Computed values

DFT-PBEsol predicts that orthorhombic Y2Re4SiGeC2 [Amm2, orthorhombic] has a volume of 16 Å³/atom. DFT-PBE gives the (100) face of orthorhombic TiCuAl2 [Pmn2_1, orthorhombic] (4.1 Å slab) a density of states within about 0.2 eV of the Fermi level of 0.889 states/eV per atom. RPBE predicts that C replacing N (C_{N}) in B1 hafnium nitride (1 out of 16) (remark: doubtful: it includes the strain energy of another functional's geometry) has a substitution energy of 0.6 eV. r2SCAN+rVV10 gives a two-dimensional (2D) nanosheet of orthorhombic W2S3Te [Pmn2_1, orthorhombic] (thickness 1 layer) (remark: doubtful) an electron affinity of 3.3 eV. DFT-PBE gives the (11-20) face of rhombohedral TiHfCN [R3m, rhombohedral] (6.3 Å slab) a density of states within about 0.2 eV of the Fermi level of 0.418 states/eV per atom. PW91 predicts that fcc palladium has a density of states within about 0.2 eV of the Fermi level of 2.117 states/eV per atom and a mean Fermi velocity of 2.937 10⁵ m/s. r2SCAN+D3(BJ) predicts that a neutral Se vacancy in Al2TeSe [R3m] (28-atom cell, from the pure elements) (remark: doubtful: it includes the strain energy of another functional's geometry) has a defect formation energy of 4.1 eV. PET-MAD-S 1.6 (machine-learned potential) predicts that the (10-10) face of trigonal Ga2InN3 [P-3m1, trigonal] (10.7 Å slab) has a surface energy of 1.6 J/m2. PBE+rVV10L gives Ti replacing W (Ti_{W}) (site 2 of 2) in trigonal WMoN2 [P3m1, trigonal] (1 out of 8) (remark: doubtful: it includes the strain energy of another functional's geometry) a substitution energy of -2.9 eV. DFT-r2SCAN predicts that a two-dimensional (2D) nanosheet of 2H-tungsten ditelluride [P6_3/mmc, hexagonal] (2-layer-thick film) has an ionization energy of 4.8 eV. PBE+D3(BJ) predicts that Hg substituting for Li in LiGaTe2 [R3m] (25% Hg) has a calculated gap between filled and empty levels of 0.000 eV. WC gives the (11-20) face of hexagonal BaAgAs [P6_3/mmc, hexagonal] (9.1 Å slab) a calculated band gap of 0.6 eV. DFT-PBE gives Hf2Zr2Nb2C3N3 [Pm] (remark: doubtful: it includes the strain energy of another functional's geometry) an energy of mixing from Hf4Nb2C3N3 and Zr4Nb2C3N3 in the Pm structure of 1.125 meV/atom. optB88-vdW predicts that Ti2TaNbO8 [Immm] has a net moment of 0.1 μB/atom. DFT-PBEsol gives the (100) face of monoclinic Ti2GeSi3 [C2, monoclinic] (4.2 Å slab) a density of states within about 0.2 eV of the Fermi level of 0.638 states/eV per atom. DFT-PBEsol gives trigonal CaAl2Si2 [P-3m1, trigonal] a lattice constant a of 4.131 Å and a lattice constant c of 6.983 Å. When it is measured, a = 4.137, c = 7.131 Å (trigonal CaAl2Si2-type, 298 K, single crystal X-ray diffraction). DFT-PBE predicts that the (10-10) face of Fe2P-type palladium silicide (5.6 Å slab) has a density of states within about 0.2 eV of the Fermi level of 0.287 states/eV per atom. DFT-PBEsol gives monoclinic Mg3CdMn2O6 [Cm, monoclinic] a volume of 13 Å³/atom. DFT-PBEsol gives orthorhombic Fe8Co4Ni3Pd [Pmm2, orthorhombic] a calculated band gap of 0.0 eV. DFT-r2SCAN gives In replacing Ti (In_{Ti}) (site 3 of 3) in trigonal TiSiC2 [P3m1, trigonal] (1 out of 9) a substitution energy of 3.6 eV. DFT-PBE gives a neutral Zr vacancy (V_{Zr}) (site 2 of 2) in orthorhombic Zr2GeSiO8 [Cmm2, orthorhombic] (24-atom cell, μi = μi(pure element)) a defect formation energy of 14.9 eV. DFT-PBE predicts that a thin film exposing the (110) face of aluminum antimonide (around 9 angstroms thick, outermost antimony swapped out for arsenic) has an electron affinity of 4.1 eV. MACE-MPA-0 (machine-learned potential) gives a neutral Mg interstitial in Mg14AgSb [P-6m2] (32-atom cell, from the pure elements) a defect formation energy of 1.3 eV. HSE06@PBE gives SnGeSi4 [P21] a calculated widest gap near the Fermi level of 1.005 eV and a calculated gap between filled and empty levels of 1.005 eV.